Simulation summary

Calculations on tetragonal ReSi3Ta4 [I4/mcm] with r2SCAN, harmonic yield a r2SCAN frequency of the lowest optical mode at Γ (negative values denote imaginary frequencies) of -37 cm-1, a max. phonon frequency at q = 0 (r2SCAN, without NAC) of 481 cm-1, a r2SCAN frequency of the softest cell-doubling mode (imaginary shown as negative) of -68 cm-1, a phonon ω_min (r2SCAN, negative if imaginary, else 0) of -68 cm-1 and a r²SCAN maximum phonon frequency ω_max of 481 cm-1.
With r2SCAN, harmonic, we obtain for WO3 [I23] a r2SCAN frequency of the lowest optical mode at Γ (negative values denote imaginary frequencies) of 59 cm-1, a max. phonon frequency at q = 0 (r2SCAN, without NAC) of 1044 cm-1, a r2SCAN frequency of the softest cell-doubling mode (imaginary shown as negative) of 66 cm-1, a phonon ω_min (r2SCAN, negative if imaginary, else 0) of 0 cm-1, a r²SCAN maximum phonon frequency ω_max of 1075 cm-1 and an avg. phonon freq. (DFT, r2SCAN) of 404 cm-1.
Calculations on cubic CoMn3N4 [Pm-3m] with r2SCAN, harmonic yield a r2SCAN frequency of the lowest optical mode at Γ (negative values denote imaginary frequencies) of 162 cm-1, a max. phonon frequency at q = 0 (r2SCAN, without NAC) of 537 cm-1, a r2SCAN frequency of the softest cell-doubling mode (imaginary shown as negative) of 143 cm-1, a phonon ω_min (r2SCAN, negative if imaginary, else 0) of 0 cm-1, a r²SCAN maximum phonon frequency ω_max of 537 cm-1 and an avg. phonon freq. (DFT, r2SCAN) of 318 cm-1.
With r2SCAN, harmonic, we obtain for Al2Ta6O11 [P-3m1] a r2SCAN frequency of the lowest optical mode at Γ (negative values denote imaginary frequencies) of 110 cm-1, a max. phonon frequency at q = 0 (r2SCAN, without NAC) of 820 cm-1, a r2SCAN frequency of the softest cell-doubling mode (imaginary shown as negative) of 51 cm-1, a phonon ω_min (r2SCAN, negative if imaginary, else 0) of 0 cm-1, a r²SCAN maximum phonon frequency ω_max of 875 cm-1 and an avg. phonon freq. (DFT, r2SCAN) of 384 cm-1.
With r2SCAN, harmonic, we obtain for PdPtBe4 [Pmn21] (element: Be) a r2SCAN frequency of the lowest optical mode at Γ (negative values denote imaginary frequencies) of 86 cm-1, a max. phonon frequency at q = 0 (r2SCAN, without NAC) of 571 cm-1, a r2SCAN frequency of the softest cell-doubling mode (imaginary shown as negative) of 61 cm-1, a phonon ω_min (r2SCAN, negative if imaginary, else 0) of 0 cm-1, a r²SCAN maximum phonon frequency ω_max of 594 cm-1 and an avg. phonon freq. (DFT, r2SCAN) of 333 cm-1.
Calculations on Tb4FeCr3O12 [P-1] (element: Tb) with harmonic phonons (r2SCAN+rVV10, with PBEsol+U's Born charges) yield a r2SCAN frequency of the lowest optical mode at Γ (negative values denote imaginary frequencies) of 90 cm-1, a max. phonon frequency at q = 0 (r2SCAN, without NAC) of 698 cm-1, a r2SCAN frequency of the softest cell-doubling mode (imaginary shown as negative) of 70 cm-1, a phonon ω_min (r2SCAN, negative if imaginary, else 0) of 0 cm-1, a r²SCAN maximum phonon frequency ω_max of 701 cm-1 and an avg. phonon freq. (DFT, r2SCAN) of 356 cm-1.
Calculations on hexagonal CPTa2 [P63/mmc] with r2SCAN, harmonic yield a r2SCAN frequency of the lowest optical mode at Γ (negative values denote imaginary frequencies) of 90 cm-1, a max. phonon frequency at q = 0 (r2SCAN, without NAC) of 629 cm-1, a r2SCAN frequency of the softest cell-doubling mode (imaginary shown as negative) of 57 cm-1, a phonon ω_min (r2SCAN, negative if imaginary, else 0) of 0 cm-1, a r²SCAN maximum phonon frequency ω_max of 638 cm-1 and an avg. phonon freq. (DFT, r2SCAN) of 305 cm-1.
With r2SCAN+rVV10, harmonic, we obtain for cubic BF7S [I23] a r2SCAN frequency of the lowest optical mode at Γ (negative values denote imaginary frequencies) of 39 cm-1, a max. phonon frequency at q = 0 (r2SCAN, without NAC) of 1187 cm-1, a r2SCAN frequency of the softest cell-doubling mode (imaginary shown as negative) of -2 cm-1 and a r²SCAN maximum phonon frequency ω_max of 1211 cm-1.
With r2SCAN, harmonic, we obtain for cubic Mg2Y [Fd-3m] a r2SCAN frequency of the lowest optical mode at Γ (negative values denote imaginary frequencies) of 102 cm-1, a max. phonon frequency at q = 0 (r2SCAN, without NAC) of 341 cm-1, a r2SCAN frequency of the softest cell-doubling mode (imaginary shown as negative) of 74 cm-1, a phonon ω_min (r2SCAN, negative if imaginary, else 0) of 0 cm-1, a r²SCAN maximum phonon frequency ω_max of 341 cm-1 and an avg. phonon freq. (DFT, r2SCAN) of 161 cm-1.
With r2SCAN+rVV10, harmonic, we obtain for triclinic As4PdSe8Tl2 [P-1] a r2SCAN frequency of the lowest optical mode at Γ (negative values denote imaginary frequencies) of 28 cm-1, a max. phonon frequency at q = 0 (r2SCAN, without NAC) of 264 cm-1, a r2SCAN frequency of the softest cell-doubling mode (imaginary shown as negative) of 13 cm-1, a phonon ω_min (r2SCAN, negative if imaginary, else 0) of 0 cm-1, a r²SCAN maximum phonon frequency ω_max of 268 cm-1 and an avg. phonon freq. (DFT, r2SCAN) of 127 cm-1.
Calculations on hexagonal Li5Pd4Pt [P-6m2] with r2SCAN, harmonic yield a r2SCAN frequency of the lowest optical mode at Γ (negative values denote imaginary frequencies) of 24 cm-1, a max. phonon frequency at q = 0 (r2SCAN, without NAC) of 447 cm-1, a r2SCAN frequency of the softest cell-doubling mode (imaginary shown as negative) of 12 cm-1, a phonon ω_min (r2SCAN, negative if imaginary, else 0) of 0 cm-1, a r²SCAN maximum phonon frequency ω_max of 463 cm-1 and an avg. phonon freq. (DFT, r2SCAN) of 233 cm-1.
With r2SCAN, harmonic, we obtain for cubic Au4LiSc3 [Im-3m] a r2SCAN frequency of the lowest optical mode at Γ (negative values denote imaginary frequencies) of -24 cm-1, a max. phonon frequency at q = 0 (r2SCAN, without NAC) of 273 cm-1, a r2SCAN frequency of the softest cell-doubling mode (imaginary shown as negative) of -21 cm-1, a phonon ω_min (r2SCAN, negative if imaginary, else 0) of -24 cm-1 and a r²SCAN maximum phonon frequency ω_max of 292 cm-1.
Calculations on cubic ordered IrGa0.5Al0.5 [Fm-3m] with r2SCAN, harmonic yield a r2SCAN frequency of the lowest optical mode at Γ (negative values denote imaginary frequencies) of 149 cm-1, a max. phonon frequency at q = 0 (r2SCAN, without NAC) of 309 cm-1, a r2SCAN frequency of the softest cell-doubling mode (imaginary shown as negative) of 92 cm-1, a phonon ω_min (r2SCAN, negative if imaginary, else 0) of 0 cm-1, a r²SCAN maximum phonon frequency ω_max of 367 cm-1 and an avg. phonon freq. (DFT, r2SCAN) of 187 cm-1.
With r2SCAN, harmonic, we obtain for cubic ordered Sr0.75Ca0.25O [Pm-3m] a r2SCAN frequency of the lowest optical mode at Γ (negative values denote imaginary frequencies) of 87 cm-1, a max. phonon frequency at q = 0 (r2SCAN, without NAC) of 348 cm-1, a r2SCAN frequency of the softest cell-doubling mode (imaginary shown as negative) of 93 cm-1, a phonon ω_min (r2SCAN, negative if imaginary, else 0) of 0 cm-1, a r²SCAN maximum phonon frequency ω_max of 494 cm-1 and an avg. phonon freq. (DFT, r2SCAN) of 231 cm-1.
With r2SCAN, harmonic, we obtain for hexagonal P2ReTa [P-6m2] a r2SCAN frequency of the lowest optical mode at Γ (negative values denote imaginary frequencies) of 141 cm-1, a max. phonon frequency at q = 0 (r2SCAN, without NAC) of 415 cm-1, a r2SCAN frequency of the softest cell-doubling mode (imaginary shown as negative) of 91 cm-1, a phonon ω_min (r2SCAN, negative if imaginary, else 0) of 0 cm-1, a r²SCAN maximum phonon frequency ω_max of 437 cm-1 and an avg. phonon freq. (DFT, r2SCAN) of 249 cm-1.
With r2SCAN+rVV10, harmonic, we obtain for trigonal Be4GeTe5 [P3m1] a r2SCAN frequency of the lowest optical mode at Γ (negative values denote imaginary frequencies) of 23 cm-1, a max. phonon frequency at q = 0 (r2SCAN, without NAC) of 493 cm-1, a r2SCAN frequency of the softest cell-doubling mode (imaginary shown as negative) of 13 cm-1, a phonon ω_min (r2SCAN, negative if imaginary, else 0) of 0 cm-1, a r²SCAN maximum phonon frequency ω_max of 523 cm-1 and an avg. phonon freq. (DFT, r2SCAN) of 242 cm-1.
Calculations on orthorhombic CuScTe2Zr5 [Amm2] (element: Te) with r2SCAN+rVV10, harmonic yield a r2SCAN frequency of the lowest optical mode at Γ (negative values denote imaginary frequencies) of 100 cm-1, a max. phonon frequency at q = 0 (r2SCAN, without NAC) of 224 cm-1, a r2SCAN frequency of the softest cell-doubling mode (imaginary shown as negative) of 65 cm-1, a phonon ω_min (r2SCAN, negative if imaginary, else 0) of 0 cm-1, a r²SCAN maximum phonon frequency ω_max of 263 cm-1 and an avg. phonon freq. (DFT, r2SCAN) of 155 cm-1.
Calculations on orthorhombic B4FeMnNi2 [Pmm2] with r2SCAN, harmonic yield a r2SCAN frequency of the lowest optical mode at Γ (negative values denote imaginary frequencies) of 161 cm-1, a max. phonon frequency at q = 0 (r2SCAN, without NAC) of 762 cm-1, a r2SCAN frequency of the softest cell-doubling mode (imaginary shown as negative) of 101 cm-1, a phonon ω_min (r2SCAN, negative if imaginary, else 0) of 0 cm-1, a r²SCAN maximum phonon frequency ω_max of 778 cm-1 and an avg. phonon freq. (DFT, r2SCAN) of 405 cm-1.
Calculations on Os4Te3Se5 [R3] (element: Te) with r2SCAN+rVV10, harmonic yield a r2SCAN frequency of the lowest optical mode at Γ (negative values denote imaginary frequencies) of 109 cm-1, a max. phonon frequency at q = 0 (r2SCAN, without NAC) of 250 cm-1, a r2SCAN frequency of the softest cell-doubling mode (imaginary shown as negative) of 72 cm-1, a phonon ω_min (r2SCAN, negative if imaginary, else 0) of 0 cm-1, a r²SCAN maximum phonon frequency ω_max of 256 cm-1 and an avg. phonon freq. (DFT, r2SCAN) of 183 cm-1.
Calculations on monoclinic Ca5N6Si2 [C2/m] with r2SCAN, harmonic yield a r2SCAN frequency of the lowest optical mode at Γ (negative values denote imaginary frequencies) of 73 cm-1, a max. phonon frequency at q = 0 (r2SCAN, without NAC) of 846 cm-1, a r2SCAN frequency of the softest cell-doubling mode (imaginary shown as negative) of 31 cm-1, a phonon ω_min (r2SCAN, negative if imaginary, else 0) of 0 cm-1, a r²SCAN maximum phonon frequency ω_max of 907 cm-1 and an avg. phonon freq. (DFT, r2SCAN) of 389 cm-1.
With r2SCAN, harmonic, we obtain for orthorhombic Sc3Se4 [Cmmm] a r2SCAN frequency of the lowest optical mode at Γ (negative values denote imaginary frequencies) of 99 cm-1, a max. phonon frequency at q = 0 (r2SCAN, without NAC) of 295 cm-1, a r2SCAN frequency of the softest cell-doubling mode (imaginary shown as negative) of 57 cm-1, a phonon ω_min (r2SCAN, negative if imaginary, else 0) of 0 cm-1, a r²SCAN maximum phonon frequency ω_max of 295 cm-1 and an avg. phonon freq. (DFT, r2SCAN) of 167 cm-1.
With r2SCAN+rVV10, harmonic, we obtain for Sn3IrF3 [R-3c] (element: Sn) a r2SCAN frequency of the lowest optical mode at Γ (negative values denote imaginary frequencies) of -76 cm-1, a max. phonon frequency at q = 0 (r2SCAN, without NAC) of 264 cm-1, a r2SCAN frequency of the softest cell-doubling mode (imaginary shown as negative) of -54 cm-1, a phonon ω_min (r2SCAN, negative if imaginary, else 0) of -76 cm-1 and a r²SCAN maximum phonon frequency ω_max of 322 cm-1.
Calculations on hexagonal BeGeHf2Te [P-6m2] (element: Ge) with r2SCAN+rVV10, harmonic yield a r2SCAN frequency of the lowest optical mode at Γ (negative values denote imaginary frequencies) of 126 cm-1, a max. phonon frequency at q = 0 (r2SCAN, without NAC) of 621 cm-1, a r2SCAN frequency of the softest cell-doubling mode (imaginary shown as negative) of 68 cm-1, a phonon ω_min (r2SCAN, negative if imaginary, else 0) of 0 cm-1, a r²SCAN maximum phonon frequency ω_max of 658 cm-1 and an avg. phonon freq. (DFT, r2SCAN) of 225 cm-1.
Calculations on rhombohedral Al6La4O24SiSr4W [R3] with r2SCAN, harmonic yield a r2SCAN frequency of the lowest optical mode at Γ (negative values denote imaginary frequencies) of 25 cm-1, a max. phonon frequency at q = 0 (r2SCAN, without NAC) of 910 cm-1, a r2SCAN frequency of the softest cell-doubling mode (imaginary shown as negative) of 62 cm-1, a phonon ω_min (r2SCAN, negative if imaginary, else 0) of 0 cm-1, a r²SCAN maximum phonon frequency ω_max of 919 cm-1 and an avg. phonon freq. (DFT, r2SCAN) of 373 cm-1.
Calculations on tetragonal Na4OPd2 [P4/nmm] with r2SCAN, harmonic yield a r2SCAN frequency of the lowest optical mode at Γ (negative values denote imaginary frequencies) of 44 cm-1, a max. phonon frequency at q = 0 (r2SCAN, without NAC) of 373 cm-1, a r2SCAN frequency of the softest cell-doubling mode (imaginary shown as negative) of 21 cm-1, a phonon ω_min (r2SCAN, negative if imaginary, else 0) of 0 cm-1, a r²SCAN maximum phonon frequency ω_max of 373 cm-1 and an avg. phonon freq. (DFT, r2SCAN) of 176 cm-1.
Calculations on MgHf3N4 [Pm-3m] with r2SCAN, harmonic yield a r2SCAN frequency of the lowest optical mode at Γ (negative values denote imaginary frequencies) of 140 cm-1, a max. phonon frequency at q = 0 (r2SCAN, without NAC) of 542 cm-1, a r2SCAN frequency of the softest cell-doubling mode (imaginary shown as negative) of 102 cm-1, a phonon ω_min (r2SCAN, negative if imaginary, else 0) of 0 cm-1, a r²SCAN maximum phonon frequency ω_max of 613 cm-1 and an avg. phonon freq. (DFT, r2SCAN) of 350 cm-1.
Calculations on rhombohedral Ba2IP [R-3m] (element: Ba) with r2SCAN+rVV10, harmonic yield a r2SCAN frequency of the lowest optical mode at Γ (negative values denote imaginary frequencies) of 61 cm-1, a max. phonon frequency at q = 0 (r2SCAN, without NAC) of 211 cm-1, a r2SCAN frequency of the softest cell-doubling mode (imaginary shown as negative) of 34 cm-1, a phonon ω_min (r2SCAN, negative if imaginary, else 0) of 0 cm-1, a r²SCAN maximum phonon frequency ω_max of 248 cm-1 and an avg. phonon freq. (DFT, r2SCAN) of 104 cm-1.
Calculations on IrPS [Pmn21] with r2SCAN, harmonic yield a r2SCAN frequency of the lowest optical mode at Γ (negative values denote imaginary frequencies) of 133 cm-1, a max. phonon frequency at q = 0 (r2SCAN, without NAC) of 503 cm-1, a r2SCAN frequency of the softest cell-doubling mode (imaginary shown as negative) of 90 cm-1, a phonon ω_min (r2SCAN, negative if imaginary, else 0) of 0 cm-1, a r²SCAN maximum phonon frequency ω_max of 516 cm-1 and an avg. phonon freq. (DFT, r2SCAN) of 303 cm-1.
Calculations on monoclinic HfO16Po7 [C2/c] with r2SCAN, harmonic yield a r2SCAN frequency of the lowest optical mode at Γ (negative values denote imaginary frequencies) of -44 cm-1, a max. phonon frequency at q = 0 (r2SCAN, without NAC) of 773 cm-1, a r2SCAN frequency of the softest cell-doubling mode (imaginary shown as negative) of -16 cm-1, a phonon ω_min (r2SCAN, negative if imaginary, else 0) of -44 cm-1 and a r²SCAN maximum phonon frequency ω_max of 774 cm-1.
Calculations on hexagonal Na2O2 [P-62m] with r2SCAN, harmonic yield a r2SCAN frequency of the lowest optical mode at Γ (negative values denote imaginary frequencies) of 163 cm-1, a max. phonon frequency at q = 0 (r2SCAN, without NAC) of 861 cm-1, a r2SCAN frequency of the softest cell-doubling mode (imaginary shown as negative) of 103 cm-1, a phonon ω_min (r2SCAN, negative if imaginary, else 0) of 0 cm-1, a r²SCAN maximum phonon frequency ω_max of 863 cm-1 and an avg. phonon freq. (DFT, r2SCAN) of 290 cm-1. As measured, Na2O2 (P-62m) has a highest zone-centre phonon of 794 cm⁻¹ (powder, Raman).
Calculations on orthorhombic Br6I8Pt7 [Cmce] with r2SCAN+rVV10, harmonic yield a r2SCAN frequency of the lowest optical mode at Γ (negative values denote imaginary frequencies) of 15 cm-1, a max. phonon frequency at q = 0 (r2SCAN, without NAC) of 201 cm-1, a r2SCAN frequency of the softest cell-doubling mode (imaginary shown as negative) of 10 cm-1, a phonon ω_min (r2SCAN, negative if imaginary, else 0) of 0 cm-1, a r²SCAN maximum phonon frequency ω_max of 202 cm-1 and an avg. phonon freq. (DFT, r2SCAN) of 118 cm-1.
With r2SCAN+rVV10, harmonic, we obtain for HfTi2B6 [P6/mmm] (element: Hf) a r2SCAN frequency of the lowest optical mode at Γ (negative values denote imaginary frequencies) of 173 cm-1, a max. phonon frequency at q = 0 (r2SCAN, without NAC) of 885 cm-1, a r2SCAN frequency of the softest cell-doubling mode (imaginary shown as negative) of 84 cm-1, a phonon ω_min (r2SCAN, negative if imaginary, else 0) of 0 cm-1, a r²SCAN maximum phonon frequency ω_max of 888 cm-1 and an avg. phonon freq. (DFT, r2SCAN) of 532 cm-1.